Simulation summary

Formula	Symmetry	Case	measured	Functional	Remark	Result
YBCO (YBa2Cu3O7)	-	+1% biaxial strain in the (001) plane, other dimensions held	-	PET-MAD-S 1.6 (machine-learned potential)	-	energy relative to the unstrained cell 2.984 meV/atom; mean in-plane stress, positive in tension 3.526 GPa
PbSiGe2	P-4m2	-	-	r2SCAN	-	density 6.084 g/cm³; mean distance to the nearest neighbour 2.513 Å; lattice constant a 4.154 Å; lattice constant c 6.020 Å; mean distance from the Pb site to its 4 nearest neighbours 2.683 Å
AlPb2TaO6	Amm2, #38	-	-	SevenNet-l3i5 (machine-learned potential)	-	bulk modulus 171 GPa
CaMgF4	P4/mmm	-1% biaxial strain in the (100) plane	-	PBE	-	volume 12.0 Å³/atom
TaSiC2	P3m1, #156	ordered P3m1 structure with 12% unlike-atom pairs	-	r2SCAN	doubtful: it includes the strain energy of another functional's geometry	formation energy -0.15 eV/atom
Ca2TiVO6	P4/mmm, #123	1.5 GPa	-	r2SCAN	doubtful	density of states at the Fermi level 0.186 states/eV per atom; largest spin moment on one atom 0.737 μB
CaLaScO4	I4mm, #107	-	-	SevenNet-l3i5+D3(BJ) (machine-learned potential)	-	volume 14.8 Å³/atom
GaBi	R-3m, #166	-	-	WC	-	density of states within about 0.2 eV of the Fermi level 0.574 states/eV per atom
SnSi5C6	Pm, #6	-	-	GFN1-xTB (tight binding)	-	volume 11.5 Å³/atom
WC-type MoN	P-6m2, #187	-	-	PBE	-	lowest optical phonon at the zone centre (negative if imaginary) 476.8 cm⁻¹
CoPdNi2Ge4	Pm, #6	-	-	LDA	-	mean distance from the Co site to its 10 nearest neighbours 2.547 Å
TiGeO4	P21/c	-	-	PBEsol	-	hole mass (harmonic mean over directions) 1.768 m_e
PdCo2Ni	P2_1/m, #11	(100) in-plane biaxial strain of -1%	-	PET-OMat-S (machine-learned potential)	-	energy relative to the unstrained cell 2.532 meV/atom; mean in-plane stress, positive in tension -3.377 GPa
SiC	P3m1	-1.5% biaxial strain in the (0001) plane	unstrained SiC (R3m): volume 10.33 Å³/atom (diffraction)	EDIP (force field)	-	volume 10.1 Å³/atom
ordered Mg0.25Zn0.75O	Pmm2, #25	-	-	PBEsol	without LO-TO splitting	highest zone-center phonon frequency 552 cm-1
spinel MgGa2O4	Fd-3m, #227	-	-	LDA	-	mean electron effective mass 0.29 m_e
ferroelectric LiNbO3	-	-	band gap 4.0 eV (trigonal)	GLLB-SC	-	computed band gap 6.01 eV
Si3C5	P-43m	-	-	PET-MAD-S 1.6 (machine-learned potential)	-	volume 9.1 Å³/atom
SrSbSe2F	-	2D form	-	PBE	-	work function 4.71 eV
příbramite (CuSbSe2)	Pnma	-1.2% biaxial strain in the (010) plane	-	PET-MAD-S 1.6 (machine-learned potential)	-	volume 23.8 Å³/atom
SrSc2HfO6	Imm2	at 16 GPa	-	CHGNet 0.3.0 (machine-learned potential)	-	volume 11.8 Å³/atom
CrSbS3	-	2D form, +1.2% equibiaxial in-plane strain	-	WC	-	computed band gap 0.00 eV
half-Heusler ScPtSb	F-43m, #216	-	-	rSCAN	-	volume 21.4 Å³/atom
ordered Mg0.5Cd0.5Te	P3m1, #156	(0001) in-plane biaxial strain of +1.5%	-	PBEsol	-	volume 34.4 Å³/atom
rock-salt HfC	Fm-3m	-2% biaxial strain in the (001) plane	-	PET-OMat-S (machine-learned potential)	-	energy relative to the unstrained cell 18.29 meV/atom; mean in-plane stress, positive in tension -12.36 GPa
Cr6Cu2CN	Fm-3m, #225	(111) in-plane biaxial strain of +2.4%	-	r2SCAN	-	density of states within about 0.2 eV of the Fermi level 1.254 states/eV per atom; energy relative to the unstrained cell 10.97 meV/atom; mean in-plane stress, positive in tension 6.957 GPa
VSnS2Se2	P3m1	+2% biaxial strain in the (0001) plane, other dimensions held	-	PBE+D3(BJ)	-	mean distance to the nearest neighbour 2.538 Å; shortest distance from S to its first shell of neighbours 2.410 Å; longest distance from S to its first shell of neighbours 2.578 Å
ordered Zr0.125Ti0.875Si	Pmmm, #47	-	-	PET-OMAD-S (machine-learned potential)	-	volume 14.5 Å³/atom
Ba3Ti2SnO9	Cmm2, #35	under uniaxial strain of +2.4% in the [010] direction	-	HSE06	-	computed band gap 3.87 eV
CaCu5-type LaCo5	-	(0001) in-plane biaxial strain of +2%	unstrained LaCo5 (P6/mmm): ordered moment 1.6 μB (for Co, 293 K, time-of-flight neutron powder diffraction)	PBEsol	-	density of states within about 0.2 eV of the Fermi level 1.678 states/eV per atom; spin polarisation near the Fermi level -80.82 %; largest spin moment on one atom 1.630 μB
BaPbZr2O6	I4mm, #107	under uniaxial strain of +1% in the [100] direction	-	PBEsol	-	volume 14.7 Å³/atom
V2O5	I4/mmm, #139	-	V2O5 (orthorhombic, Pmmn): formation enthalpy -1551 kJ/mol (298 K)	PBEsol	-	formation energy -2.06 eV/atom